First-principles data

compound, space group, method, remark, volume per atom [Å^3/atom], lab value
AlB2-type VB2, P6/mmm, MACE-MPA-0 (machine-learned potential), -, 8, volume 7.82 Å³/atom (diffraction)
bcc Sb, -, GGA-PBEsol, -, 26, Sb (R-3m): volume 30.20 Å³/atom (diffraction)
FeAs4, C2/c, SevenNet-0 (machine-learned potential), -, 18, -
CaB2C2, I4/mcm, GGA-PBEsol, -, 10, -
Al2NP, P3m1, GGA-PBEsol, -, 15, -
CuAu-ordered InGaSb2, P-4m2, PBEsol+D3(BJ), -, 31, -
EuTe, Fm-3m, PET-OMat-S (machine-learned potential), -, 35, volume 35.68 Å³/atom (diffraction)
CuInF4, Cmmm, BLYP, -, 15, -
ilmenite NiTiO3, R-3, rigid-ion Morse (force field), -, 10, volume 10.08 Å³/atom (diffraction)
Ga2Al2As3P, Pm, GFN1-xTB (tight binding), -, 22, -
B2 CsCl, -, DFT-LDA, -, 31, volume 34.84 Å³/atom (diffraction)
güggenite (Cu2MgO3), -, GGA-PBEsol, -, 10, volume 9.94 Å³/atom (diffraction)
inverse Heusler AlCoCr2, -, GGA-PBE, doubtful, 12, -
Si2GeC, P-4m2, GFN1-xTB (tight binding), -, 16, -
NiCoHfSi2, P4/nmm, PET-OMat-S (machine-learned potential), -, 13, -
ordered In0.5Ga0.5N, P-4m2, SevenNet-0 (machine-learned potential), -, 14, -
Sn4Pt3PdTi4, P-43m, PET-OMAD-S (machine-learned potential), -, 19, -
Ba3SrSn4O12, P-42m, GGA-PBE, -, 14, -
brookite TiO2, Pbca, Buckingham (force field), -, 11, volume 10.72 Å³/atom (diffraction)
ordered Zn0.75Cd0.25As2, C222, GGA-PBEsol, -, 22, -
ordered Sc0.75In0.25N, R-3m, GGA-PBE, -, 12, -
Hf3P2S3, P-62m, GGA-PBE, -, 20, -
MoReS2Te2, Imm2, GGA-PBEsol, -, 21, -
ordered Hf0.25Zr0.75Al3, Amm2, MACE-MPA-0 (machine-learned potential), -, 17, -